| compound | symmetry | system | functional | remark | result | expt. |
|---|---|---|---|---|---|---|
| Ni2B | Pnma | - | GGA-PBEsol | - | formation enthalpy -0.32 eV atom⁻¹ | Ni2B (tetragonal, I4/mcm): formation enthalpy = -63.8 kJ/mol (298 K) |
| Sr3ScRhO6 | R-3c, #167 | - | GW (G0W0@r2SCAN) | - | calculated largest energy gap near the Fermi level 4.263 eV; calculated electronic gap between occupied and empty levels 4.263 eV | - |
| Zr2Mn3Ge4 | Fmmm | - | MACE-MPA-0 (machine-learned potential) | - | volume 15.9 Å³ per atom | - |
| HPbOI | Pnma, #62 | (010) facet, 10.4 Å slab | HSE | - | IP 5.91 eV | - |
| Ru5Rh | Cm | (010) surface, 8.1 Å film | r²SCAN | - | mean distance to the closest neighbouring atom 2.560 Å; slab thickness between the outermost nuclei 6.596 Å; shortest nearest-neighbor distance 2.518 Å | - |
| Ga4GeSb2Te | I-42m | - | r2SCANh | - | calculated largest energy gap near the Fermi level 1.038 eV; calculated electronic gap between occupied and empty levels 1.038 eV | - |
| CaSn2O4 | Imma, #74 | point defect Sb(Sn) (6-fold site), substituted fraction x = 1/8 | rSCAN | doubtful: it includes the strain energy of another functional's geometry | energy of substitution 1.89 eV | - |
| Zr4GaSb | P4/mcc, #124 | point defect Al(Ga), substituted fraction x = 1/4 | GGA-PBEsol | - | average DOS within approximately ±0.4 eV of the Fermi level 0.682 states/eV per atom | - |
| In4S3Se3 | C2, #5 | (100) facet, 14.7 Å slab | HSEsol | - | calculated band gap 1.10 eV | - |
| Pb4SSe2Te | P-1 | - | HSE | - | calculated largest energy gap near the Fermi level 1.100 eV; calculated electronic gap between occupied and empty levels 1.100 eV | - |
| InBiS2 | - | (100) film, about 12 Å thick (on the ordered crystal's own axes), with O for the outermost S | HISS+SOC | - | average DOS within approximately ±0.2 eV of the Fermi level 0.172 states/eV per atom | - |
| Ti2SiAsTe2 | P-4m2, #115 | 2D sheet, number of layers: 2 | rVV10 | - | average DOS within approximately ±0.2 eV of the Fermi level 0.367 states/eV per atom | - |
| In2GaP3 | Pmm2 | neutral Ga vacancy, 24-atom cell, from the pure elements | HSE | doubtful: it includes the strain energy of another functional's geometry | defect formation energy 5.35 eV | - |
| Pd7In3 | C2/m, #12 | (110) facet, 7.8 Å slab | r²SCAN | - | mean distance to the closest neighbouring atom 2.702 Å; slab thickness between the outermost nuclei 6.820 Å; shortest nearest-neighbor distance 2.637 Å | - |
| NaAsS2 | Cc, #9 | point defect V(Na)⁰, 32 atoms per supercell | HSE | doubtful: the moment doesn't fit the electron count, so bands are partly filled on this k-mesh | calculated largest energy gap near the Fermi level 2.003 eV; calculated electronic gap between occupied and empty levels 0.000 eV; total spin magnetic moment of the cell 0.503 Bohr magnetons; maximum local spin moment 0.159 Bohr magnetons | undoped NaAsS2 (P21/c): band gap = 2.23 eV |
| SrHOBr | P6_3mc, #186 | - | r²SCAN | - | harmonic mean of the directional hole effective masses 1.380 m0 | - |
| ZrSi2 | P2_1/m, #11 | - | SevenNet-l3i5 (machine-learned potential) | - | K0 128 GPa | - |
| Cu2HgSiSe4 | Pmn2_1, #31 | point defect Sb(Hg), substituted fraction x = 1/4 | PET-MAD-S 1.6+D3(BJ) (machine-learned potential) | - | energy of substitution 1.29 eV | - |
| marcasite-type NiSe2 | - | (001) facet, 9.1 Å slab | vdW-DF-cx | - | average DOS within approximately ±0.2 eV of the Fermi level 0.719 states/eV per atom | - |
| Pt2Ni3Cu5 | P-6m2, #187 | - | r²SCAN | doubtful: it includes the strain energy of another functional's geometry | formation enthalpy 0.03 eV atom⁻¹ | - |
| RuAgBi2O6 | R3, #146 | point defect Cu(i)⁰, 30 atoms per supercell | mTASK | - | total spin magnetic moment of the cell 8 Bohr magnetons; maximum local spin moment 1.989 Bohr magnetons | - |
| CoPdNi2 | P-6m2, #187 | (11-20) facet, 5.1 Å slab | vdW-DF-C09 | - | average DOS within approximately ±0.2 eV of the Fermi level 1.358 states/eV per atom; spin polarisation near the Fermi level -81.49 %; maximum local spin moment 1.902 Bohr magnetons | - |
| GdAlO3 perovskite | Pnma | (100) surface, 5.3 Å film | HSE | - | magnetic moment 1.40 μB/atom | - |
| Li2MgTiO4 | I-4m2 | neutral Ti-on-Mg antisite, 40-atom cell, from the pure elements | GGA-PBEsol | - | defect formation energy -0.67 eV | - |
| Sc4IrNi2Cu | R-3m, #166 | - | DFT-LDA | - | average DOS within approximately ±0.4 eV of the Fermi level 0.632 states/eV per atom | - |
| L12 ZrPt3 | - | (111) facet, 9.2 Å slab | HSE12 | doubtful: it includes the strain energy of another functional's geometry | γ_surf 2.02 J m⁻² | - |
| ZrMnGe | - | (001) film, about 14 Å thick (on the ordered crystal's own axes) | GGA-PBEsol | - | cell parameter a 3.750 Å; mean distance to the closest neighbouring atom 2.548 Å; distance between the outermost atomic planes 10.64 Å | - |
| Si8Ge3Sn5 | P1, #1 | - | HSE | - | calculated largest energy gap near the Fermi level 0.655 eV; calculated electronic gap between occupied and empty levels 0.655 eV | - |
| CsLaTe2 | R3m, #160 | (11-20) facet, 7.0 Å slab | GGA-PBEsol | - | IP 4.01 eV | - |
| Ca6PdAu5 | Cmmm, #65 | - | HSE | - | calculated band gap 0.00 eV | - |
| Ru3Ge7 | Im-3m, #229 | point defect V(Ru)⁰, 40-atom cell, Ge-rich growth conditions | SCAN | doubtful: it includes the strain energy of another functional's geometry | defect formation energy 1.13 eV | - |
| Zn4Al3 | P6_3/m, #176 | - | MS-PBEl | - | average DOS within approximately ±0.4 eV of the Fermi level 0.349 states/eV per atom | - |